Computed values

We ran r²SCAN on InNaSe2 (P-3m1) and found that its average volume per atom is 24 A^3/atom. Measurements on InNaSe2 (R-3m) find a volume of 23.79 Å³/atom (diffraction).
When AlPt2V (Fm-3m) is calculated with r²SCAN, the average volume per atom is 15 A^3/atom.
When C3HfTi2 (P-3m1) is calculated with PBEsol, the average volume per atom is 13 A^3/atom.
When NbF4 (I4/mmm) (+1% uniaxial strain along [100]) is calculated with r2SCAN+rVV10+SOC, the average volume per atom is 13 A^3/atom.
We ran PBEsol on MgCu2-type BaPt2 and found that its average volume per atom is 21 A^3/atom.
We ran PET-OMAD-S (machine-learned potential) on HNaSeZn (R-3m) (-0.75% biaxial strain in the (11-20) plane) and found that its average volume per atom is 18 A^3/atom.
We ran LDA on thallium(I) hexafluorophosphate (R-3) and found that its average volume per atom is 13 A^3/atom. In the lab, TlPF6 (Pa-3) shows a volume of 15.64 Å³/atom (diffraction).
When BeCd2MgTe4 (P-42m) is calculated with MACE-MPA-0 (machine-learned potential), the average volume per atom is 32 A^3/atom.
When SrZnInAl2 (Imm2) is calculated with HSE06, the average volume per atom is 23 A^3/atom.
We ran PBEsol on H2HfSe (R3m) and found that its average volume per atom is 12 A^3/atom.
When Cu2GaAlOSe3 (P1) is calculated with PBEsol, the average volume per atom is 18 A^3/atom.
When BiCsF6KRb (R3) is calculated with SevenNet-l3i5 (machine-learned potential), the average volume per atom is 22 A^3/atom.